Calculated properties

Q: What does GGA-PBE give for SrC2N2S2 [C2/c, #15] (uniaxial strain ∥ [010]: -2.4%)?
A: The cell volume per atom is 19.9 Å3/atom.
In experiments on unstrained SrC2N2S2 (C2/c), the volume is 19.12 Å³/atom (diffraction).

Q: What does LDA give for ZrTiSi4 [Amm2, #38] (-1.2% isotropic strain within the (001) plane)?
A: The computed band gap is 0.00 eV.